Computed values

formula & symmetry & experiment & method & remark & result \\
\hline
rock-salt rubidium chloride & - & C44 4.7 GPa (single crystal, 300 K) & optB88-vdW & - & elastic stiffness constant C33 46.2 GPa; elastic stiffness constant C44 4.3 GPa; elastic stiffness constant C66 4.3 GPa \\
carobbiite (potassium fluoride) & - & formation enthalpy -567 kJ/mol (298.15 K, National Bureau of Standards evaluated thermochemical data) & r2SCAN-L & - & formation energy per atom -2.82 eV per atom \\
zinc hexathiohypodiphosphate (Zn2P2S6) & C2/m & - & MS2 & - & formation energy per atom -0.45 eV per atom \\
terbium(III) nitride (TbN) & Fm-3m & - & r2SCANh & 4f levels left out & calculated minimum vertical gap between the valence and conduction bands 1.17 eV \\